Within DFT (PBEsol), face-centered cubic rhodium metal (under 10 GPa pressure) is found to have an elastic constant C44 of 238.9 GPa, a Poisson's ratio (Hill average) of 0.264, a longitudinal speed of sound in a polycrystal of 6.830 km/s, a transverse speed of sound in a polycrystal of 3.869 km/s and an elastic Debye temperature of 543.1 K. Experimentally, Rh (Fm-3m) at ambient pressure has a C44 of 184.1 GPa (single crystal, 300 K), a Poisson's ratio of 0.27, a longitudinal speed of sound of 6190 m/s, a transverse speed of sound of 3.64 km/s (polycrystal) and a Debye temperature of 480 K (low-temperature value).
Within PET-OMat-S (machine-learned potential), GaAuSc in P6_3mc, no. 186 is found to have an elastic constant C44 of 36.92 GPa, a Poisson's ratio (Hill average) of 0.315, a longitudinal speed of sound in a polycrystal of 4.001 km/s, a transverse speed of sound in a polycrystal of 2.079 km/s and an elastic Debye temperature of 261.1 K.
rock-salt YS in Fm-3m (at 1 GPa) was studied in DFT (PBEsol), where its elastic constant C44 equals 25.17 GPa, its Poisson's ratio (Hill average) equals 0.297, its longitudinal speed of sound in a polycrystal equals 5.947 km/s, its transverse speed of sound in a polycrystal equals 3.196 km/s and its elastic Debye temperature equals 390.6 K. Experiment gives YS (Fm-3m) a transverse speed of sound of 3.18 km/s (from the elastic constants, on a single crystal). Experiment gives YS (Fm-3m) at ambient pressure a C44 of 30 GPa and a Debye temperature of 358 K (single crystal, calorimetric, low-temperature specific heat). Experiment gives YS (NaCl type, Fm-3m) at ambient pressure a Poisson's ratio of 0.284 (polycrystal) and a longitudinal speed of sound of 5794 m/s (polycrystal).
CdHf2 in I4/mmm, no. 139 was studied in PET-OMAD-S (machine-learned potential), where its elastic constant C44 equals 59.94 GPa, its Poisson's ratio (Hill average) equals 0.290, its longitudinal speed of sound in a polycrystal equals 3.327 km/s, its transverse speed of sound in a polycrystal equals 1.808 km/s and its elastic Debye temperature equals 217.9 K.
Al2GaNP2 in P3m1, no. 156 was studied in PET-MAD-S 1.6 (machine-learned potential), where its elastic constant C44 equals 52.35 GPa, its Poisson's ratio (Hill average) equals 0.258, its Vickers hardness (empirical estimate) equals 8.685 GPa, its longitudinal speed of sound in a polycrystal equals 7.345 km/s, its transverse speed of sound in a polycrystal equals 4.195 km/s and its elastic Debye temperature equals 540.8 K.
anatase titania (under 7.5 GPa pressure) was studied in PET-OMAD-S (machine-learned potential), where its elastic constant C44 equals 35.74 GPa, its Poisson's ratio (Hill average) equals 0.371, its longitudinal speed of sound in a polycrystal equals 8.151 km/s, its transverse speed of sound in a polycrystal equals 3.693 km/s and its elastic Debye temperature equals 560.1 K. When TiO2 (P42/mnm) at ambient pressure is measured, the longitudinal speed of sound is 9.26 km/s (Voigt-Reuss-Hill average of measured elastic constants). When TiO2 (phase not stated) at ambient pressure is measured, the Poisson's ratio is 0.28 (polycrystal, 298 K) and the transverse speed of sound is 5.13 km/s (298 K). When TiO2 (rutile, P42/mnm) at ambient pressure is measured, the Debye temperature is 784.4 K (298 K, from elastic constants, Hill average of single-crystal elastic constants, ultrasonic pulse).
Within PET-MAD-S 1.6 (machine-learned potential), ZnGeN2 (zinc germanium nitride) in R-3m, no. 166 is found to have an elastic constant C44 of 59.51 GPa, a Poisson's ratio (Hill average) of 0.297, a longitudinal speed of sound in a polycrystal of 6.990 km/s, a transverse speed of sound in a polycrystal of 3.755 km/s and an elastic Debye temperature of 589.6 K.
Within PET-MAD-S 1.6 (machine-learned potential), Ti3HfC4 in P4/mmm, no. 123 is found to have an elastic constant C44 of 160.7 GPa, a Poisson's ratio (Hill average) of 0.197, a longitudinal speed of sound in a polycrystal of 8.074 km/s, a transverse speed of sound in a polycrystal of 4.962 km/s and an elastic Debye temperature of 736.4 K.